First-principles data

Formula, Symmetry, System, Functional, Remark, Result, expt.
GeS2 (germanium(IV) sulfide), I41/amd, -, HISS, without LO-TO splitting, maximum zone-center phonon frequency (no LO-TO splitting) 478 cm-1, -
ZnTiF6 (zinc fluorotitanate), C2/m, -, r2SCAN, doubtful, harmonic mean of the directional hole effective masses 1.360 m0, -
ordered MgS0.8Te0.2, I-4, -, PBEsol, -, bulk elastic modulus 52 GPa, -
chalcopyrite silver aluminium telluride, -, under an applied pressure of 8 GPa, HSE06, -, cell volume per atom 27.1 A^3/atom, AgAlTe2 (I-42d) at ambient pressure: volume 29.31 Å³/atom (diffraction)
Ge1 Si9 Sn2, P3m1, under uniaxial strain of -1.2% in the [0001] direction, r2SCAN, -, cell volume per atom 22.3 A^3/atom, -
Ga3Al2N2Sb3, R3m, -, r2SCAN, -, density of states N(E) averaged over approximately EF ± 0.2 eV 0.201 states/eV per atom, -
Ag1 Sn3, P4/mmm, -, PBEsol, -, calculated bandgap energy 0.00 eV, -
Cd3HgS2Te2, P3m1, -, Stillinger-Weber (force field), -, softest optical mode frequency at q = 0 (negative if unstable) 36.47 cm-1, -
PSCl, P3m1, -, r2SCAN+D3(BJ), doubtful, average electron effective mass 0.86 m0, -
ordered CuGaS1.5Te0.5, P3m1, -, HSE06+D3(BJ), -, ΔHf -0.30 eV per atom, -
CsK2ScP2O8, P-3m1, -, PBEsol, -, softest optical mode frequency at q = 0 (negative if unstable) 53.40 cm-1; average ε∞ 3.066; orientationally averaged refractive index in the long-wavelength limit 1.751; extraordinary minus ordinary refractive index -0.042, -
ordered AlP0.4As0.6, Imm2, -, PET-OMat-S+D3(BJ) (machine-learned potential), -, ΔHf -0.47 eV per atom, -
Si4 Ti3 W1, Pmm2, -, LDA, -, density of states N(E) averaged over approximately EF ± 0.2 eV 0.527 states/eV per atom, -
Au1 Ni5 Sn6, R-3, under an applied pressure of 4 GPa, PBEsol, -, density of states N(E) averaged over approximately EF ± 0.4 eV 0.458 states/eV per atom, -
BaCdOS, P63mc, -, PBEsol, -, "softest optical mode frequency at q = 0 (negative if unstable) 46.90 cm-1; average ε∞ 5.173; κl,avg (300 K) 3.682 W m-1 K-1; lattice contribution to the thermal conductivity normal to the c axis at 300 K 3.994 W m-1 K-1; κL,c(300 K) 3.059 W m-1 K-1; direction-averaged lattice contribution to the thermal conductivity at 300 K with every element isotopically pure 3.718 W m-1 K-1", -
ordered InAs0.25P0.75, Pm-3m, under uniaxial strain of +1% in the [110] direction, OFR2, -, density of states N(E) averaged over approximately EF ± 0.2 eV 0.584 states/eV per atom; ΔE vs. the undeformed cell 0.399 meV per atom; longitudinal stress in uniaxial tension (+) or compression (−) 0.830 GPa, -
Ag1 Cd1 Cu1 Si1 Te4, I-4, "biaxial ε∥ = +2%, (110) plane", r2SCAN, -, softest optical mode frequency at q = 0 (negative if unstable) 35.97 cm-1, -
Ag3 Au1, P-6m2, -, r2SCAN, -, phonon-limited basal-plane resistivity at 300 K 2.526 μΩ·cm; phonon contribution to the c-axis resistivity at 300 K 3.268 μΩ·cm; λe-ph 0.187; average distance an electron travels between collisions at 300 K 33.81 nm, -
ordered Cd0.25Zn0.75S, P-43m, -, r2SCAN, -, crystallographic density Dx 4.334 g cm⁻³; average nearest-neighbor distance 2.369 angstrom; lattice parameter a 5.511 angstrom; average nearest-neighbor distance at the 4-coordinate Cd site 2.506 angstrom, -
Se1 Te5 Zr3, P3m1, "biaxial ε∥ = +1.6%, (0001) plane", LDA (VWN), -, density of states N(E) averaged over approximately EF ± 0.2 eV 0.286 states/eV per atom, -
Bi1 Rb1 S2, R3m, -, DD-r2SCANH, -, calculated bandgap energy 2.27 eV, "Bi1 Rb1 S2 (R-3m): band gap 1.36 eV (300 K, thermal gap)"
Cu3 Li1 Te4 Ti1, P-43m, -, HSE06, -, ΔHf -0.61 eV per atom, -
TiIn, Pmma, -, PBEsol, -, ΔHf -0.15 eV per atom, -
WAl5, R32, -, MACE-MPA-0 (machine-learned potential), -, ΔHf -0.16 eV per atom, -